formula & symmetry & system & functional & remark & result & experiment \\
\hline
MgAu5Hg2 & I4/mmm & - & PBEsol & - & lowest ω_opt(Γ) (< 0 if imaginary) 40.48 cm-1 & - \\
CoMn2VO6 & R3 & - & PBEsol & doubtful & lowest ω_opt(Γ) (< 0 if imaginary) 167.2 cm-1 & - \\
Bi1 Se6 Sr2 Ti1 & R-3, rhombohedral & - & MACE-MPA-0 (machine-learned potential) & - & lowest ω_opt(Γ) (< 0 if imaginary) -72.82 cm-1 & - \\
La3 N2 Pb1 & I4/mmm, tetragonal & - & PET-OMat-S (machine-learned potential) & - & lowest ω_opt(Γ) (< 0 if imaginary) 61.00 cm-1 & - \\
CoNiGeSi3 & R3m & - & HSE06 & - & lowest ω_opt(Γ) (< 0 if imaginary) 101.2 cm-1 & - \\
Al4 Cr3 & I4/mmm, tetragonal & - & PET-OMat-S (machine-learned potential) & - & lowest ω_opt(Γ) (< 0 if imaginary) 145.7 cm-1 & - \\
Al4 Hf2 Zr1 & I4/mmm, tetragonal & - & SevenNet-0 (machine-learned potential) & - & lowest ω_opt(Γ) (< 0 if imaginary) 31.97 cm-1 & - \\
YCu2Sb & P63/mmc & - & PET-OMat-S (machine-learned potential) & - & lowest ω_opt(Γ) (< 0 if imaginary) 74.50 cm-1 & - \\
WTi2VO8 & P2/m & - & CHGNet 0.3.0 (machine-learned potential) & - & lowest ω_opt(Γ) (< 0 if imaginary) -26.88 cm-1 & - \\
Mn1 O6 Sr1 Te1 & P312, trigonal & - & PBEsol & - & lowest ω_opt(Γ) (< 0 if imaginary) 124.4 cm-1 & - \\
Cd1 Mg1 O2 & I-42d, tetragonal & - & SevenNet-0 (machine-learned potential) & - & lowest ω_opt(Γ) (< 0 if imaginary) 100.4 cm-1 & - \\
Ga1 In1 Na2 Te4 & Amm2, orthorhombic & - & PBEsol & - & lowest ω_opt(Γ) (< 0 if imaginary) 17.35 cm-1 & - \\
K1 S1 Tl1 & Pnma, orthorhombic & - & PET-OMat-S+D3(BJ) (machine-learned potential) & - & lowest ω_opt(Γ) (< 0 if imaginary) 24.68 cm-1 & - \\
Na2SeO4 & Cmcm & on the lattice of Na2SO4 & PBEsol & - & lowest ω_opt(Γ) (< 0 if imaginary) -81.44 cm-1; mean clamped-ion dielectric constant 2.655; directionally averaged long-wavelength refractive index 1.629 & unstrained Na2SeO4 (Fddd): refractive index = 1.534 (powder, at 589 nm, greatest principal value, grain immersion) \\
Ir3 Mg4 & R-3m, rhombohedral & - & HSE06 & doubtful: it relaxed to a cell whose proportions differ from the given one's by over 8% & lowest ω_opt(Γ) (< 0 if imaginary) 71.36 cm-1 & - \\
Cd2 Hg4 S3 Se3 & P3m1, trigonal & - & PBEsol & - & lowest ω_opt(Γ) (< 0 if imaginary) 16.50 cm-1 & - \\
Mg1 N4 Sr1 Ti2 & P4mm, tetragonal & - & MACE-MPA-0+D3(BJ) (machine-learned potential) & - & lowest ω_opt(Γ) (< 0 if imaginary) -215.3 cm-1 & - \\
Cu2 Ga2 La1 & P4/nmm, tetragonal & - & PBEsol & - & lowest ω_opt(Γ) (< 0 if imaginary) 42.67 cm-1 & - \\
BaCaSn2O6 & P4/mmm & - & MACE-MPA-0 (machine-learned potential) & - & lowest ω_opt(Γ) (< 0 if imaginary) -126.6 cm-1 & - \\
HgZn3Se2Te2 & Pmm2 & - & Stillinger-Weber (force field) & - & lowest ω_opt(Γ) (< 0 if imaginary) 46.12 cm-1 & - \\
Fe1 Mn1 Pt2 & Pmmm, orthorhombic & - & HSE06 & not the ground state; doubtful: it relaxed to a cell whose proportions differ from the given one's by over 8% & lowest ω_opt(Γ) (< 0 if imaginary) 92.94 cm-1 & - \\
ZrAl5C4 & P3m1 & - & PET-OMAD-S (machine-learned potential) & - & lowest ω_opt(Γ) (< 0 if imaginary) -47.21 cm-1 & - \\
La2 O4 Rb1 Tl1 & P-6m2, hexagonal & - & r2SCAN & - & lowest ω_opt(Γ) (< 0 if imaginary) 32.15 cm-1 & - \\
Re1 S8 Ti2 V1 & Imm2, orthorhombic & - & r²SCAN+D3(BJ) & - & lowest ω_opt(Γ) (< 0 if imaginary) 29.50 cm-1 & - \\
Cd2 S2 Se1 Zn1 & P3m1, trigonal & external pressure of 4.5 GPa & PBEsol & - & lowest ω_opt(Γ) (< 0 if imaginary) 27.01 cm-1 & - \\
rorisite (CaFCl) & P4/nmm, tetragonal & under biaxial strain of -2.4% in the (001) plane & PBEsol & - & lowest ω_opt(Γ) (< 0 if imaginary) 142.2 cm-1 & - \\
Nb3 Pb2 Ti3 & R32, rhombohedral & - & PET-OMat-S (machine-learned potential) & - & lowest ω_opt(Γ) (< 0 if imaginary) 61.01 cm-1 & - \\
Cd3Mg3Se2Te4 & Cm & - & MACE-MPA-0 (machine-learned potential) & - & lowest ω_opt(Γ) (< 0 if imaginary) 32.56 cm-1 & - \\
Mg1 Pd2 Zr1 & P4/mmm, tetragonal & - & PET-MAD-S 1.6 (machine-learned potential) & - & lowest ω_opt(Γ) (< 0 if imaginary) 97.63 cm-1 & - \\
Co2 Cr1 N1 Ni1 & P4/mmm, tetragonal & - & SevenNet-l3i5 (machine-learned potential) & - & lowest ω_opt(Γ) (< 0 if imaginary) 44.84 cm-1 & - \\
Ta7Ru & Im-3m & - & PET-OMat-S (machine-learned potential) & - & lowest ω_opt(Γ) (< 0 if imaginary) 78.04 cm-1 & - \\
As1 Li3 S3 Te1 & R3m, rhombohedral & - & PBEsol & - & lowest ω_opt(Γ) (< 0 if imaginary) 56.27 cm-1 & - \\